First-principles data

## delafossite InCuO2
PBEsol results
remark: without LO-TO splitting
highest optical phonon frequency at Γ: 656 cm⁻¹
observed: highest zone-centre phonon 678 cm⁻¹ (3-layer polytype, powder, Raman)

## Mo3Rh2Co (P-6m2)
PBEsol results
remark: without LO-TO splitting
highest optical phonon frequency at Γ: 242 cm⁻¹

## BC8 Si, pressurized to 6 GPa
PET-OMAD-S (machine-learned potential) results
remark: without LO-TO splitting
highest optical phonon frequency at Γ: 510 cm⁻¹
observed: Si (diamond cubic, Fd-3m) at ambient pressure: highest zone-centre phonon 520 cm⁻¹ (single crystal, micro-Raman)

## Ga2InZr6N3 (No. 12)
PBEsol results
remark: without LO-TO splitting
highest optical phonon frequency at Γ: 535 cm⁻¹

## MgZn5CdS7 (Cm)
MACE-MPA-0 (machine-learned potential) results
remark: without LO-TO splitting
highest optical phonon frequency at Γ: 349 cm⁻¹

## BaMgPd2Cd2 (P-3m1), on the lattice of BaMgPd2Zn2
HSE06 results
remark: without LO-TO splitting
highest optical phonon frequency at Γ: 242 cm⁻¹

## InBrI2 (No. 8)
r2SCAN+D3(BJ) results
remark: without LO-TO splitting
highest optical phonon frequency at Γ: 248 cm⁻¹

## LiAuP2 (Cm)
PBEsol results
remark: without LO-TO splitting
highest optical phonon frequency at Γ: 487 cm⁻¹

## CdNa2OTe (No. 123)
SevenNet-0 (machine-learned potential) results
remark: without LO-TO splitting
highest optical phonon frequency at Γ: 325 cm⁻¹

## LiNaSeO4 (No. 82)
r²SCAN results
remark: without LO-TO splitting
highest optical phonon frequency at Γ: 869 cm⁻¹

## Ga3Co2Fe (No. 123)
PET-OMat-S (machine-learned potential) results
remark: without LO-TO splitting
highest optical phonon frequency at Γ: 263 cm⁻¹

## WPt3In2 (P4/mmm), on the lattice of WNi3In2
PET-OMat-S (machine-learned potential) results
remark: without LO-TO splitting
highest optical phonon frequency at Γ: 229 cm⁻¹